compound, space group, observed, theory, result
magnesium niobium nitride (Mg2NbN3), C2/c, -, r²SCAN, ΔE_f -1.2 eV per atom
Mn3WN4, Pmn21, -, r²SCAN, net spin moment 0.0 μB per atom
tin sulfide (SnS3), P21/m, -, HSE06, calculated direct band gap 1.35 eV
beryllium nitride (Be3N2), R-3m, Be3N2 (Ia-3): density = 2.7 g/cm³ (298 K), r²SCAN, density ρ 2.32 g/cc; ΔE vs. competing phases 175 meV atom⁻¹; cohesive energy 5.24 eV per atom
BeAlBO4, Pnma, -, HSE06, calculated bandgap 9.3 eV
zinc aluminum sulfide (ZnAl2S4), P21, -, r²SCAN, bulk elastic modulus 26 GPa
CuFeScIrO5, P3m1, -, r²SCAN, average volume per atom 12 Å3/atom
magnesium ruthenium oxide (Mg3RuO5), C2/m, -, r²SCAN, density ρ 4.45 g/cc; ΔE vs. competing phases 42 meV atom⁻¹; cohesive energy 5.19 eV per atom; N(E_F) 0.22 per eV per atom
Y2O2(CN2), Immm, -, r²SCAN, ΔE_f -2.3 eV per atom
barium lanthanum niobium oxide (BaLaNbO5), P21/c, -, r²SCAN, density ρ 6.12 g/cc; ΔE vs. competing phases 0 meV atom⁻¹; cohesive energy 6.70 eV per atom
Ag11Mg11Fe3AlO3F39, R3, -, HSE06, calculated bandgap 2.6 eV
KFeO2, R3, -, r²SCAN, density ρ 2.92 g/cc; ΔE vs. competing phases 94 meV atom⁻¹; cohesive energy 4.51 eV per atom
Hf2Ti3Co8Sn3, Pm-3m, -, r²SCAN, bulk elastic modulus 167 GPa
Ba2SnGeO6, R-3m, -, r²SCAN, density ρ 7.17 g/cc; cohesive energy 5.21 eV per atom
alpha-Ta3P, -, volume = 16.15 Å³/atom (diffraction), r²SCAN, average volume per atom 16 Å3/atom
SrLa5Ni2N6, P4/mmm, -, r²SCAN, ΔE_f -1.2 eV per atom